When bismuth antimonate (P-4m2) is calculated with DFT (PBE), the cell volume per atom is 13.3 Å^3/atom. In the lab, BiSbO4 (C2/c) shows a volume of 12.86 Å³/atom (293 K, diffraction).
We ran DFT (PBEsol) on HZO (Cmmm) (+1% uniaxial strain along [100]) and found that its cell volume per atom is 12.6 Å^3/atom.
We ran DFT (PBEsol) on Pb2RbCsBr6 (P4/mmm) and found that its cell volume per atom is 40.6 Å^3/atom.
We ran DFT (r2SCAN) on AlGa2In3Sb6 (Cm) and found that its cell volume per atom is 32.1 Å^3/atom.
When LuScO3 (R-3c) is calculated with DFT (PBE), the cell volume per atom is 13.4 Å^3/atom.
When BiSn5Cu3Au3 (P3m1) is calculated with MACE-MPA-0 (machine-learned potential), the cell volume per atom is 22.0 Å^3/atom.
We ran DFT (PBE) on CuNi2Co (P4mm) (-3% biaxial strain in the (001) plane) and found that its cell volume per atom is 10.9 Å^3/atom.
We ran PET-MAD-S 1.6 (machine-learned potential) on AlHf4N3 (P63/mmc) (+1.5% biaxial strain in the (0001) plane) and found that its cell volume per atom is 13.8 Å^3/atom.
We ran MACE-MPA-0 (machine-learned potential) on ZrHf3N4 (C2/m) (-3% biaxial strain in the (010) plane) and found that its cell volume per atom is 11.4 Å^3/atom.
We ran PET-OMat-S (machine-learned potential) on Ga3AlN4 (P-43m) (+1% biaxial strain in the (001) plane) and found that its cell volume per atom is 11.6 Å^3/atom.
We ran DFT (PBEsol) on RuFe2Pt (P4/mmm) (-1.6% uniaxial strain along [110]) and found that its cell volume per atom is 12.6 Å^3/atom.
When SnCdPtCa (Amm2) (+3% biaxial strain in the (010) plane) is calculated with DFT (PBEsol), the cell volume per atom is 22.6 Å^3/atom.
We ran DFT (LDA) on hafnium silicate (I-4m2) (+1.5% biaxial strain in the (001) plane) and found that its cell volume per atom is 11.2 Å^3/atom. In experiments on unstrained HfSiO4 (I41/amd), the volume is 10.73 Å³/atom (diffraction).
We ran MACE-MPA-0 (machine-learned potential) on Ru3Sr2BaO9 (P4/mmm) (-1.6% biaxial strain in the (100) plane) and found that its cell volume per atom is 12.7 Å^3/atom.
When titanium orthosilicate (C2) (+1.5% uniaxial strain along [001]) is calculated with MACE-MPA-0 (machine-learned potential), the cell volume per atom is 18.6 Å^3/atom.
We ran DFT (PBEsol) on InGaAsSb (Pmm2) and found that its cell volume per atom is 28.4 Å^3/atom.
We ran PET-OMAD-S+D3(BJ) (machine-learned potential) on Cd6S5Se (P-4m2) and found that its cell volume per atom is 24.5 Å^3/atom.
We ran rigid-ion Morse (force field) on Ti2CaSrO6 (P4/mmm) and found that its cell volume per atom is 11.7 Å^3/atom.
We ran MACE-MPA-0 (machine-learned potential) on NbHf3O8 (Cmmm) and found that its cell volume per atom is 10.8 Å^3/atom.
We ran DFT (LDA) on PbMgSSe (R3m) (-2.4% biaxial strain in the (11-20) plane) and found that its cell volume per atom is 22.1 Å^3/atom.
We ran DFT (r2SCAN) on TiSiC2 (P3m1) (+1% uniaxial strain along [0001]) and found that its cell volume per atom is 11.7 Å^3/atom.
We ran MACE-MPA-0 (machine-learned potential) on Zr3HfS8 (Pmmm) and found that its cell volume per atom is 20.4 Å^3/atom.
When GaInPAs (P-4m2) is calculated with LAK, the cell volume per atom is 25.3 Å^3/atom.
We ran DFT (r2SCAN) on potassium manganese fluoride (P4/mmm) and found that its cell volume per atom is 14.6 Å^3/atom. In experiments on KMnF3 (Pm-3m), the volume is 14.66 Å³/atom (190 K, diffraction).
We ran DFT (PBEsol) on GaAlN2 (P3m1) (P3m1 order with 25% unlike pairs) and found that its cell volume per atom is 10.9 Å^3/atom.
We ran PET-OMat-S (machine-learned potential) on Zn2MgCdSe4 (P-42m) (+2.4% biaxial strain in the (110) plane) and found that its cell volume per atom is 26.7 Å^3/atom.
When Ga3Sb2As (P3m1) (-0.75% biaxial strain in the (0001) plane) is calculated with DFT (PBEsol), the cell volume per atom is 26.4 Å^3/atom.
When GaAlO3 (Cm) is calculated with MACE-MPA-0+D3(BJ) (machine-learned potential), the cell volume per atom is 10.1 Å^3/atom.
When tetragonal tungsten disilicide (I4/mmm) is calculated with PET-OMAD-S (machine-learned potential), the cell volume per atom is 13.4 Å^3/atom. In the lab, WSi2 (I4/mmm) shows a volume of 13.48 Å³/atom (diffraction).
When SiZrO4 (Cmmm) is calculated with SevenNet-0 (machine-learned potential), the cell volume per atom is 10.5 Å^3/atom. Experiment gives SiZrO4 (I41/amd) a volume of 10.93 Å³/atom (diffraction).
We ran PBE+D3(BJ) on arsenic triselenide (C2/m) and found that its cell volume per atom is 22.9 Å^3/atom. In experiments on As2Se3 (C2/m), the volume is 23.13 Å³/atom (diffraction).
When zinc-blende ZnS (+0.5% uniaxial strain along [110]) is calculated with r2SCAN+D3(BJ), the cell volume per atom is 19.2 Å^3/atom. As measured, unstrained ZnS (F-43m) has a volume of 19.84 Å³/atom (diffraction).